intermetallic Mg₂PtPd (Fm3̄m), +0.5% uniaxial strain along [111] | SevenNet-l3i5 (machine-learned potential) | average volume per atom 16.1 Å^3/atom
Ta₂Ti₂CN (Pm) | PBE | average volume per atom 13.2 Å^3/atom
B11 TiCu, -2% uniaxial strain along [001] | PBE | average volume per atom 14.4 Å^3/atom; vs experiment: unstrained TiCu (P4/nmm): volume = 14.22 Å³/atom (diffraction)
indium copper oxide (InCuO) (Cmme) | MACE-MPA-0 (machine-learned potential) | average volume per atom 17.7 Å^3/atom
M'-YTaO₄, -1.5% biaxial strain in the (001) plane | MACE-MPA-0 (machine-learned potential) | average volume per atom 12.5 Å^3/atom; vs experiment: unstrained YTaO4 (P2/c): volume = 12.25 Å³/atom (diffraction)
ordered Zr₀.₂₅Ti₀.₇₅N (Pm3̄m), -1% uniaxial strain along [001] | GFN1-xTB (tight binding) | average volume per atom 9.4 Å^3/atom
β-tin Si, +4.5% uniaxial strain along [110] | SCAN | average volume per atom 15.3 Å^3/atom; vs experiment: unstrained Si (Fd-3m): volume = 20.02 Å³/atom (diffraction)
Ge₃SSe₂ (P3̄m1) | PBE | average volume per atom 21.7 Å^3/atom